Simulation summary

Within DFT-PBEsol, Ni3Sn-type Mg0.75Cd0.25 is found to have a formation energy per atom of -0.08 eV atom⁻¹. In the lab, it shows a formation enthalpy of -22 kJ/mol for Mg3Cd, or -0.058 eV/atom (D019).
Ba5Ta4O15 (P-3m1) was studied in HSE06+D3, where its formation energy per atom equals -3.21 eV atom⁻¹.
vacancy-ordered double perovskite cesium tellurium bromide was studied in r2SCAN+D3, where its cell volume per atom equals 36.3 Å³ per atom. Experiment gives Cs2TeBr6 (Fm-3m) a volume of 35.85 Å³/atom (diffraction).
Within r2SCANh, Ni3P (I-4) is found to have a cell length a of 8.822 Å and a c lattice constant of 4.314 Å. In experiments on it, a = 8.954, c = 4.386 Å (tI32).
Ta3Ba4LiO12 (P6_3mc, hexagonal) was studied in HSEsol, where its formation energy per atom equals -3.15 eV atom⁻¹.
Within DFT-PBE, ZrGeTe4 (Cmc2_1, orthorhombic) is found to have a calculated bandgap energy of 0.43 eV. When ZrGeTe4 (Cmc21) is measured, the band gap is 0.5 eV (photoresponse onset).
CuCrO2 (cuprous chromite) (R-3m, rhombohedral) was studied in optB88-vdW, where its isotropic shear modulus equals 53.0 GPa, its polycrystalline elastic modulus E equals 143 GPa, its isotropic transverse contraction ratio equals 0.346, its elastic constant C11 equals 199 GPa, its elastic constant C12 equals 73.6 GPa and its elastic constant C13 equals 138 GPa. Measurements on CuCrO2 (R-3m) find a C11 of 242 GPa (experimental value quoted from Aktas et al.).
Within BEEF-vdW, Tl3VS4 (thallium vanadium sulfide) (I-43m, cubic) is found to have a formation energy per atom of -0.67 eV atom⁻¹.
Within r2SCAN0, TiBi12O20 (I23, cubic) is found to have an elastic constant C33 of 135 GPa, an elastic constant C44 of 21.5 GPa and an elastic constant C66 of 21.5 GPa. In the lab, it shows a C44 of 25 GPa (295 K, piezoelectric resonance).
Within DFT (LDA), CuSr2O2Br2 (I4/mmm, tetragonal) is found to have a net spin moment of 0.00 μB/atom.
Within AM05, CeB6 (cerium hexaboride) (Pm-3m, cubic) is found to have an elastic constant C33 of 503 GPa, an elastic constant C44 of 72.7 GPa and an elastic constant C66 of 72.7 GPa. In the lab, it shows a C44 of 81 GPa (experiment of Lüthi et al. 1984).
Within vdW-DF-cx, CsCl-type cesium iodide (Pm-3m, cubic) is found to have a calculated minimum direct band gap of 4.09 eV. As measured, CsI (Pm-3m) has a band gap of 6.2 eV.
Within r2SCAN+rVV10, fluorite-type titanium hydride is found to have a cell length a of 4.396 Å. Experimentally, it has a = 4.43 Å (δ hydride, face-centered cubic, stoichiometry close to TiH2).
Bi2Ge3O9 (P6_3/m, hexagonal) was studied in rVV10, where its bulk modulus equals 54 GPa.
Within revPBE, rocksalt nickel(II) oxide is found to have a calculated minimum direct band gap of 1.15 eV. In the lab, NiO (R-3m) shows a band gap of 4.0 eV (powder, O K-edge x-ray emission and absorption).
Within B3LYP, CsCl-type thallium(I) iodide is found to have a cell length a of 4.399 Å. In experiments on TlI (Pm-3m), a = 4.2 Å (cP2).
antifluorite Mg2Sn (Fm-3m) was studied in PBE+D3, where its formation energy per atom equals -0.18 eV atom⁻¹. Experimentally, it has a formation enthalpy of -18.3 kcal/mol (298 K).
Within PBE0, half-Heusler lithium zinc phosphide (at the r2SCAN geometry) is found to have a calculated bandgap energy of 2.54 eV. When it is measured, the band gap is 2.04 eV (half-Heusler).
LBO (LiB3O5) (Pna21) was studied in r2SCANh, where its formation energy per atom equals -2.61 eV atom⁻¹. Experimentally, LiB3O5 (Pna21) has a formation enthalpy of -1113.7 kcal/mol for Li2B6O10 (polycrystal, 298 K, solution calorimetry).
Within revPBE, chalcopyrite copper gallium telluride is found to have an elastic constant C33 of 63.6 GPa, an elastic constant C44 of 31.3 GPa and an elastic constant C66 of 31.7 GPa.
MgIn2S4 (magnesium indium sulfide) (Imma, orthorhombic) was studied in optB86b-vdW, where its cell volume per atom equals 22.3 Å³ per atom. In experiments on MgIn2S4 (Fd-3m), the volume is 21.80 Å³/atom (diffraction).
Within AFQMC, under hydrostatic pressure, rock-salt RbI (Fm-3m) (on the r2SCAN+rVV10 structure) (remark: in a supercell of 8 atoms, carried to the infinite crystal by the RPA) is found to have a bulk modulus of 13 GPa. Measurements on it find a bulk modulus of 10.5 GPa (rocksalt, 298 K, isothermal, from compiled compressibilities).
Within vdW-DF-cx, L12 Pt3Fe (Pm-3m, cubic) is found to have a formation energy per atom of -0.20 eV atom⁻¹. In the lab, it shows a formation enthalpy of -82.6 kJ/mol (give or take 0.024).
NdPO4 (P21/c) was studied in BLYP, where its bulk modulus equals 105 GPa. Experiment gives NdPO4 (P21/c) a bulk modulus of 127 GPa (polycrystal).